Calculated properties

crystal	space group	system	observed	method	remark	mean atomic volume [Å³/atom]
HfZr5Rh4Cu2	I4mm	+4.5% biaxial strain parallel to (110)	-	hybrid DFT (HSE06)	-	17.8
NiAu	P4/nmm	under 8 GPa	-	EAM (force field)	-	13.3
InGaAl2N4	Pmm2	-	-	PET-OMat-S (machine-learned potential)	-	12.1
MnPtNi2	P4/mmm	-	-	DFT-PBEsol	-	12.1
Hf2ZrSeTe5	P3m1	under 4 GPa	-	rVV10	-	27.5
Ba2O	P4/nmm	-	-	vdW-DF2	-	42.5
face-centered cubic palladium	-	-0.8% biaxial strain parallel to (110)	unstrained Pd (Fm-3m): volume 14.75 Å³/atom (diffraction)	DFT (r2SCAN)	-	14.8
Cs3KAu2AsP	Pm	-	-	optB88-vdW	-	35.0
RbAlPH	P63mc	-	-	DFT (r2SCAN)	-	21.8
CH4 (methane)	I-43m	under 1 GPa	-	rVV10	doubtful: two programs disagree under rVV10	7.7
Hf2TaS3Te3	P3m1	-	-	rVV10	-	25.6
Cu3BiTe4	C2/m	-	-	HISS	-	25.1
Nb (niobium)	Fddd	-	Nb (Im-3m): volume 17.98 Å³/atom (diffraction)	DFT (r2SCAN)	-	18.3
AlN	Fm-3m	-2% biaxial strain in the (110) plane	unstrained AlN (P63mc): volume 10.43 Å³/atom (diffraction)	r2SCAN+rVV10	-	7.9
CsSnSb	P3m1	-	-	hybrid DFT (HSE06)	-	41.6
ordered Sn0.5Ge0.5	Pmna	[010] axis strained uniaxially by +1%	-	r2SCAN+D3(BJ)	-	28.4
ordered WGe0.2Si0.8	P4/mmm	-	-	DFT (r2SCAN)	-	14.2
Ir3Rh	Pm-3m	-	-	DFT (r2SCAN)	-	14.1
ScCoPtAg	Pmmm	-	-	PET-OMat-S (machine-learned potential)	-	15.6
ordered PbGe0.5Si3.5	R3m	-	-	DFT (r2SCAN)	-	23.9
Li7O2Cl3	I4/mmm	-	-	DFT-PBEsol	-	12.3
HgB2C8N8	P-3m1	-	-	HSE06+D3(BJ)	-	16.5
Na3CuAgAuC6	Cm	-	-	DFT (r2SCAN)	-	17.8
Ga3AlPAs3	Amm2	-0.75% biaxial strain parallel to (001)	-	MS-B86bl	-	22.4